Calculated properties

compound & space group & method & formation energy [eV/atom] & experiment \\
\hline
AcAl2 & P4/nmm, tetragonal & r2SCAN & -0.38 & - \\
Cu2Al & Cmcm & r2SCAN & -0.23 & Cu2Al (γ): formation enthalpy -68.9 kJ/mol \\
TbIrSi3 & I4mm & r2SCAN & -0.84 & - \\
LaYSe2S & P2_1/m, monoclinic & r2SCAN & -2.36 & - \\
Cs4Li3F7 & C2, monoclinic & r2SCAN & -2.97 & - \\
HoNiAl4 & Cmcm, orthorhombic & r2SCAN & -0.59 & - \\
Pb3BrF5 & Pm, monoclinic & r2SCAN & -2.25 & - \\
Cd(OH)2·2H2O & C2/m, monoclinic & r2SCAN+rVV10 & -1.05 & - \\
TlSbF6 & R-3, rhombohedral & r2SCAN+rVV10 & -2.50 & - \\
rock salt TaC & - & PBE & -0.59 & formation enthalpy -144.1 kJ/mol (298 K) \\
Cs2Te & Pnma & r2SCAN+rVV10 & -1.26 & formation enthalpy -363 kJ/mol (at 298.15 K, by solution calorimetry) \\
Li2Hf4Tc3 & I4/mmm, tetragonal & r2SCAN+rVV10 & -0.28 & - \\